- ordered Hg0.5Mg0.5Se (R3m): r2SCAN meta-GGA volume 27.9 Å³ per atom
- Nb2TaC3 (P-3m1), -0.8% biaxial strain in the (0001) plane: DFT (PBE) density of states within about 0.2 eV of the Fermi level 0.334 states/eV per atom, energy relative to the unstrained cell 3.129 meV/atom, mean in-plane stress, positive in tension -5.006 GPa
- LuLaCO (R3m), +3% uniaxial strain along [0001]: DFT (PBE) (remark: without LO-TO splitting) highest zone-center phonon 532 cm⁻¹
- lithium metaborate (P3m1): SevenNet-l3i5 (machine-learned potential) volume 7.6 Å³ per atom; vs observed: LiBO2 (P21/c): volume = 9.26 Å³/atom (diffraction)
- Sc4YN5 (I4/m), +1% biaxial strain in the (110) plane: HSE06 hybrid DFT calculated smallest direct gap 1.678 eV
- ordered In0.5Al0.5N (P-4m2): GW (G0W0@PBE) calculated band gap 1.82 eV; vs observed: In0.5Al0.5N (alloy, wurtzite, P63mc): optical gap = 2.56 eV (film, sputtered on sapphire, degenerate n-type 10^20-10^21 cm-3, Burstein-Moss shifted)
- MoVN2 (P-3m1): DFT (PBE) (remark: doubtful: it includes the strain energy of another functional's geometry) formation energy -0.75 eV per atom
- ScB4N5 (R3m): DFT (PBEsol) density 3.674 g/cm³, mean distance to the nearest neighbour 1.601 Å, lattice constant a 2.676 Å, lattice constant c 34.59 Å, mean distance from the Sc site to its 4 nearest neighbours 1.977 Å